Computed values

crystal  symmetry  system  theory  remark  result  lab value
CoCu  #166  at p = 10 GPa  DFT (PBEsol)  -  net moment 0.75 μB/atom  -
KLaHf2O6  #225  -  HSE06@PBE  doubtful  calculated band gap 6.28 eV  -
Cu2GaAlTe4  I-4  +1.2% uniaxial strain along [100]  MACE-MPA-0+D3(BJ) (machine-learned potential)  -  energy relative to the unstrained cell 0.473 meV/atom; uniaxial stress, positive in tension 0.469 GPa  -
HfGeO4  #65  (001) biaxial strain, ε = +3%  DFT-LDA  without LO-TO splitting  top optical phonon 763 cm-1  -
Pd4Se3S5  R3  -1.6% biaxial strain in the (0001) plane  DFT (r2SCAN)  -  density of states within about 0.4 eV of the Fermi level 0.563 states/eV per atom; energy relative to the unstrained cell 4.127 meV/atom; mean in-plane stress, positive in tension -2.232 GPa  -
CuAgTa2O6  R32  -  DFT (PBEsol)  -  density 9.143 g/cm³; mean distance to the nearest neighbour 2.024 Å; lattice constant a 5.308 Å; lattice constant c 14.05 Å; mean distance from the Cu site to its 6 nearest neighbours 2.431 Å  -
MgZn3S4  Cm  -  DFT (PBE)  -  mean distance from the S site to its 4 nearest neighbours 2.387 Å  -
Ge2In2O5  P-3m1  -  rVV10  without LO-TO splitting  top optical phonon 463 cm-1  -
Hf2TiO6  #71  -  DFT (r2SCAN)  -  calculated band gap 2.08 eV  -
ScGa2AlN4  Cmmm  on the lattice of ScIn2AlN4  PET-OMAD-S (machine-learned potential)  -  lowest optical phonon at the zone centre (negative if imaginary) -163.1 cm⁻¹  -
LaAl4  #139  -  PBE+D3(BJ)  -  density of states within about 0.2 eV of the Fermi level 0.495 states/eV per atom  -
CdHgBr2I2  P-4m2  +3% biaxial strain in the (001) plane  GW (G0W0@PBE)  -  calculated smallest direct gap 2.293 eV  -
Ge2V2Te5  #164  -  rVV10  -  density of states within about 0.2 eV of the Fermi level 0.847 states/eV per atom; spin polarisation near the Fermi level 94.80 %; largest spin moment on one atom 2.032 μB  -
FeTe  #216  -  DFT (PBEsol)  not the ground state  energy of formation 0.43 eV/atom  -
In2Ga2Se3Te  #156  (0001) biaxial strain, ε = +1.5%  hybrid DFT (HSE06)  doubtful: the step to a band edge, which was taken from another method's bands, may not hold here  calculated smallest direct gap 0.443 eV  -
antiperovskite Sc3InB  #221  at p = 6 GPa  DFT (r2SCAN)  -  lattice constant a 4.588 Å; density 4.480 g/cm³; mean distance to the nearest neighbour 2.484 Å  Sc3InB (Pm-3m) at ambient pressure: a = 4.56 Å (diffraction)
cubic BaSnO3  #221  -  hybrid DFT (HSE06)  -  calculated band gap 1.97 eV  band gap = 3.0 eV (cubic perovskite, indirect, approximate)
TiN  -  (001) biaxial strain, ε = -3%  DFT-LDA  -  lowest optical phonon at the zone centre (negative if imaginary) 509.1 cm⁻¹  -
LiB  #194  -  LDA+SOC  -  density of states within about 0.2 eV of the Fermi level 0.150 states/eV per atom; mean Fermi velocity 5.795 10⁵ m/s  -
PbZnTe2  #166  at p = 4 GPa  DFT-LDA  -  volume 25.8 Å³/atom  -
Co4VZrSi4  C2/m  on the lattice of Co4HfZrSi4  DFT (PBE)  -  net moment 0.15 μB/atom  -
AlPO4  P21  -1.5% biaxial strain in the (010) plane  HSE06@PBE  -  calculated band gap 7.29 eV  unstrained AlPO4 (phase not stated): optical gap = 8.1 eV
Hf5Nb3N8  #10  -  PET-OMAD-S (machine-learned potential)  -  bulk modulus 265 GPa  -
Cr2FeRuN  #123  at p = 3 GPa  DFT (PBEsol)  -  volume 10.3 Å³/atom  -